| compound | space group | system | theory | remark | result | observed |
|---|---|---|---|---|---|---|
| As | - | nanosheet, under an in-plane biaxial strain of -2% | PW91 | - | computed energy gap 0.00 eV | - |
| KGaSiO4 | P63 | - | WC | - | computed lowest direct bandgap 4.139 eV | - |
| rhombohedral SnMgTe2 | R-3m | - | DFT (PBE) | - | volume 30.4 Å³ per atom | - |
| monoclinic MgCo3O4 | P2/m | [010] axis strained uniaxially by -3.6% | PET-OMat-S (machine-learned potential) | doubtful | volume 9.7 Å³ per atom | - |
| trigonal YCu2GaO4 | P-3m1 | in the ScCu2GaO4 lattice | DFT (LDA) | - | computed lowest direct bandgap 1.683 eV | - |
| orthorhombic CdZnSSe | Pmm2 | [001] axis strained uniaxially by +1.6% | DFT (PBE) | - | computed energy gap 0.84 eV | Cd0.5Zn0.5S0.5Se0.5 (wurtzite, P63mc): band gap 2.45 eV (film, 300 K, optical transmission) |
| orthorhombic Fe3CoPt4Ag4 | Pmm2 | - | DFT (r2SCAN) | - | magnetization M 1.12 Bohr magnetons per atom | - |
| HfV4S5Se5 | P3m1 | at 4 GPa | PBE+D3(BJ) | - | a-axis length 3.276 Å; unit-cell edge length c 27.60 Å; ρ_calc 6.067 g/cm³; avg. NN distance r_NN 2.421 Å; minimum first-shell distance around S 2.338 Å; longest center-to-vertex distance in the S coordination polyhedron 2.356 Å | - |